Simulation summary

optB88-vdW run on BaSrPb4As4 [P2/m] finished: bulk modulus B0 = 29 GPa
DFT-LDA run on Zn₆CuMn [No. 123] finished: net magnetic moment μ = 0.4 μB/atom
GGA-PBEsol run on TiCaB₄ [No. 191] finished: elastic constant C33 = 359.5 GPa, elastic constant C44 = 147.8 GPa, ħω_p (directional average) = 4.488 eV, intraband plasma energy for polarisation parallel to the basal plane = 4.882 eV, intraband plasma frequency ωp (E ∥ c) = 3.572 eV, ρ0λ averaged over transport directions = 12.24 10⁻¹⁶ Ω m²
TM run on Mo₂ScInO₈ [No. 164] finished: calculated min. direct gap = 2.453 eV
r2SCAN meta-GGA run on Ru₂LuP₂ [No. 139] finished: elastic constant C33 = 310.7 GPa, elastic constant C44 = 91.56 GPa, Poisson's ratio (Hill) = 0.259, polycrystalline P-wave velocity = 5.890 km/s, transverse wave speed cT in a polycrystalline solid = 3.357 km/s, Debye temperature from elastic constants = 449.2 K
WC run on MoSiB₄ [No. 191] (remark: doubtful: it includes the strain energy of another functional's geometry) finished: E_form = 0.1 eV per atom
rev-vdW-DF2 run on Hf5TiS6 [P-62m] (remark: doubtful: it includes the strain energy of another functional's geometry) finished: alloy formation enthalpy from the P6̄m2 parent compounds TiS and HfS = -5.015 meV atom⁻¹
HSE06 hybrid DFT run on SiGe3C4 [P-43m] (remark: doubtful: it includes the strain energy of another functional's geometry) finished: alloy formation enthalpy from the F4̄3m parent compounds SiC and GeC = 5.420 meV atom⁻¹
GGA-PBEsol run on NaFrTe [No. 129] finished: mean atomic volume = 40 Å³/atom
GGA-PBEsol run on FeIr2Cd3 [P4/mmm], on the lattice of FeIr2Al3 finished: calculated band gap Eg = 0.0 eV
r2SCAN+D3(BJ) run on chalcopyrite silver aluminum disulfide, pressurized to 1.5 GPa finished: mean atomic volume = 20 Å³/atom; vs measured: AgAlS2 (I-42d) at ambient pressure: volume = 20.80 Å³/atom (diffraction)
GFN1-xTB (tight binding) run on SnGe₄Si [No. 44] finished: bulk modulus B0 = 70 GPa